Simulation summary

Calculations on LaB3O6 (C2) with HSE06 hybrid DFT yield a computed VBM–CBM gap of 6.8 eV.
Calculations on La4TeS3O4 (#8) (-0.5% biaxial strain in the (100) plane) with HSE06@PBE yield a computed VBM–CBM gap of 1.6 eV.
When unstrained NiS (hexagonal NiAs-type, low-temperature phase, P63/mmc) is measured, the band gap is 0.15 eV (single crystal, optical reflectivity). Calculations on alpha-nickel monosulfide (#194) (+1.2% biaxial strain in the (11-20) plane) with r2SCAN meta-GGA yield a computed VBM–CBM gap of 0.0 eV.
Calculations on TaWTe4 (#187) (-3% biaxial strain in the (0001) plane) with LDA (VWN) yield a computed VBM–CBM gap of 0.0 eV.
Calculations on ordered InAl0.5Ga0.5O3 (#146) with r2SCAN meta-GGA yield a computed VBM–CBM gap of 2.6 eV.
Calculations on BaMg2P2 (P-3m1) (+1.2% biaxial strain in the (10-10) plane) with GW (G0W0 from LDA) yield a computed VBM–CBM gap of 1.9 eV.
Calculations on ordered Si0.5Ge0.25Sn0.25 (#115) (-1% uniaxial strain along [001]) with SCAN yield a computed VBM–CBM gap of 0.4 eV.
Calculations on HfSi2N4 (#11) with GLLB-SC yield a computed VBM–CBM gap of 4.2 eV.